Computed values

When Ta3NbO10 [Pm] is calculated with PBE, the lattice constant a is 3.868 Å, the lattice constant b is 3.886 Å, the unit-cell edge length c is 13.15 Å, the calculated density is 6.683 g/cm^3, the average nearest-neighbour interatomic distance is 1.942 Å and the β (conventional cell) is 90.30 degrees.

When Fe4Ni [#69] ((001) plane strained biaxially by -1%) is calculated with LDA, the lattice constant a is 2.780 Å, the lattice constant b is 3.798 Å, the unit-cell edge length c is 19.39 Å, the calculated density is 9.152 g/cm^3, the average nearest-neighbour interatomic distance is 2.353 Å and the minimum distance from Ni to its nearest neighbors is 2.353 Å.

When Ruddlesden-Popper Sr3Mo2O7 ((001) plane strained biaxially by +2%) is calculated with PBE, the lattice constant a is 4.076 Å, the unit-cell edge length c is 20.35 Å, the calculated density is 5.567 g/cm^3, the average nearest-neighbour interatomic distance is 2.149 Å, the minimum distance from Sr to its nearest neighbors is 2.433 Å and the maximum first-shell bond length around strontium is 2.892 Å. Experiment gives unstrained Sr3Mo2O7 (I4/mmm) a = 3.967, c = 20.588 Å (powder, X-ray diffraction).

When HfTiMo2CN3 [#156] (+3.6% uniaxial strain parallel to [1-100]) is calculated with PBE, the lattice constant a is 3.018 Å, the unit-cell edge length c is 11.29 Å, the calculated density is 9.032 g/cm^3, the average nearest-neighbour interatomic distance is 2.192 Å, the minimum distance from Ti to its nearest neighbors is 2.165 Å and the maximum first-shell bond length around titanium is 2.212 Å.

We ran r2SCAN on Co2NiSi6 [#164] (at 12 gigapascals) and found that its lattice constant a is 3.691 Å, its unit-cell edge length c is 9.090 Å, its calculated density is 5.344 g/cm^3, its average nearest-neighbour interatomic distance is 2.244 Å, its minimum distance from Si to its nearest neighbors is 2.226 Å and its maximum first-shell bond length around silicon is 2.616 Å.

When TiSiN2O [Cc] (-0.5% uniaxial strain along [001]) is calculated with PBEsol, the lattice constant a is 9.550 Å, the lattice constant b is 5.818 Å, the unit-cell edge length c is 5.061 Å, the calculated density is 2.834 g/cm^3, the average nearest-neighbour interatomic distance is 1.709 Å and the minimum distance from Ti to its nearest neighbors is 1.811 Å.

When CsRbSn2Cl6 [#123] (at 1 gigapascals) is calculated with PBEsol, the lattice constant a is 5.429 Å, the unit-cell edge length c is 10.87 Å, the calculated density is 3.465 g/cm^3, the average nearest-neighbour interatomic distance is 2.935 Å, the minimum distance from Rb to its nearest neighbors is 3.804 Å and the maximum first-shell bond length around rubidium is 3.839 Å.

We ran PBEsol on Hf4CN2 [#22] and found that its lattice constant a is 6.383 Å, its lattice constant b is 6.384 Å, its unit-cell edge length c is 9.106 Å, its calculated density is 13.50 g/cm^3 and its average nearest-neighbour interatomic distance is 2.220 Å.

When dinickel germanide (Ni2Ge) [#194] ((0001) plane strained biaxially by -1%) is calculated with PBE, the lattice constant a is 3.988 Å, the unit-cell edge length c is 5.130 Å, the calculated density is 8.932 g/cm^3, the average nearest-neighbour interatomic distance is 2.390 Å, the minimum distance from Ni to its nearest neighbors is 2.302 Å and the maximum first-shell bond length around nickel is 2.635 Å. In experiments on unstrained Ni2Ge (B8_1, P63/mmc), a = 3.934, c = 5.056 Å.

We ran PBEsol on Si4C [#74] and found that its lattice constant a is 3.417 Å, its lattice constant b is 3.718 Å, its unit-cell edge length c is 25.66 Å, its calculated density is 2.534 g/cm^3 and its average nearest-neighbour interatomic distance is 2.156 Å.

We ran PBEsol on Ag3Al5 [Amm2] and found that its lattice constant a is 2.899 Å, its lattice constant b is 7.977 Å, its unit-cell edge length c is 11.24 Å, its calculated density is 5.858 g/cm^3, its average nearest-neighbour interatomic distance is 2.779 Å and its minimum distance from Al to its nearest neighbors is 2.757 Å.

When RuNiSi4 [R-3m] (at 2.5 GPa) is calculated with PBEsol, the lattice constant a is 3.840 Å, the unit-cell edge length c is 19.31 Å, the calculated density is 5.496 g/cm^3, the average nearest-neighbour interatomic distance is 2.339 Å, the minimum distance from Si to its nearest neighbors is 2.312 Å and the maximum first-shell bond length around silicon is 2.864 Å.

We ran r2SCAN on PtPdGeSi [#6] (+1.6% uniaxial strain parallel to [100]) and found that its lattice constant a is 5.763 Å, its lattice constant b is 3.571 Å, its unit-cell edge length c is 6.113 Å, its calculated density is 10.62 g/cm^3, its average nearest-neighbour interatomic distance is 2.452 Å and its minimum distance from Ge to its nearest neighbors is 2.502 Å.

When RuCo3Si8 [#166] ((0001) plane strained biaxially by +2.4%) is calculated with r2SCAN, the lattice constant a is 3.845 Å, the unit-cell edge length c is 37.60 Å, the calculated density is 5.199 g/cm^3, the average nearest-neighbour interatomic distance is 2.299 Å, the minimum distance from Co to its nearest neighbors is 2.243 Å and the maximum first-shell bond length around cobalt is 2.345 Å.

When yttrium tantalate (YTaO4) [#115] is calculated with PBE, the lattice constant a is 3.589 Å, the unit-cell edge length c is 5.438 Å, the calculated density is 7.914 g/cm^3 and the average nearest-neighbour interatomic distance is 2.103 Å. Experiment gives YTaO4 (phase not stated) a density of 7.5 g/cm³ (Nb-activated phosphor).

We ran PBE on KAuSeO6 [#149] (at 8 gigapascals) and found that its lattice constant a is 5.041 Å, its unit-cell edge length c is 5.514 Å, its calculated density is 5.623 g/cm^3, its average nearest-neighbour interatomic distance is 1.919 Å, its minimum distance from Au to its nearest neighbors is 2.007 Å and its maximum first-shell bond length around gold is 2.007 Å.

We ran PBEsol on ordered Sn0.5Si0.5O2 [#4] (-0.75% uniaxial strain parallel to [001]) and found that its lattice constant a is 5.270 Å, its lattice constant b is 8.884 Å, its unit-cell edge length c is 5.254 Å, its calculated density is 3.243 g/cm^3, its average nearest-neighbour interatomic distance is 1.677 Å and its minimum distance from O to its nearest neighbors is 1.615 Å.

When cadmium selenate (CdSeO4) [#63] (+0.75% uniaxial strain parallel to [100]) is calculated with PBE, the lattice constant a is 5.736 Å, the lattice constant b is 8.661 Å, the unit-cell edge length c is 7.342 Å, the calculated density is 4.650 g/cm^3, the average nearest-neighbour interatomic distance is 1.767 Å and the minimum distance from Cd to its nearest neighbors is 2.256 Å.

When NbZr2O6 [I4/mmm] (+2.4% biaxial strain in the (110) plane) is calculated with PBEsol, the lattice constant a is 3.586 Å, the unit-cell edge length c is 15.36 Å, the calculated density is 6.248 g/cm^3, the average nearest-neighbour interatomic distance is 2.195 Å, the minimum distance from Zr to its nearest neighbors is 2.212 Å and the maximum first-shell bond length around zirconium is 2.217 Å.

We ran PBEsol on Li3Al2Sb2 [#12] and found that its lattice constant a is 14.27 Å, its lattice constant b is 4.011 Å, its calculated density is 3.644 g/cm^3, its average nearest-neighbour interatomic distance is 2.697 Å and its β (conventional cell) is 111.8 degrees.

We ran r2SCAN on Ta2V3Si [#194] ((0001) plane strained biaxially by +4.5%) and found that its lattice constant a is 5.143 Å, its unit-cell edge length c is 8.017 Å, its calculated density is 9.817 g/cm^3, its average nearest-neighbour interatomic distance is 2.618 Å, its minimum distance from Ta to its nearest neighbors is 2.874 Å and its maximum first-shell bond length around tantalum is 3.126 Å.

When Zr2V12Fe5 [#166] is calculated with PBE, the lattice constant a is 8.618 Å and the unit-cell edge length c is 12.49 Å.

We ran PBE on Al2GeSiO7 [Cm] and found that its lattice constant a is 6.431 Å, its lattice constant b is 7.890 Å, its unit-cell edge length c is 4.969 Å, its calculated density is 3.734 g/cm^3, its average nearest-neighbour interatomic distance is 1.714 Å and its β (conventional cell) is 109.8 degrees.

When Hf3CN2 [#10] ((100) plane strained biaxially by +1%) is calculated with r2SCAN, the lattice constant a is 5.551 Å, the lattice constant b is 3.250 Å, the unit-cell edge length c is 7.964 Å, the calculated density is 13.30 g/cm^3, the average nearest-neighbour interatomic distance is 2.266 Å and the minimum distance from Hf to its nearest neighbors is 2.251 Å.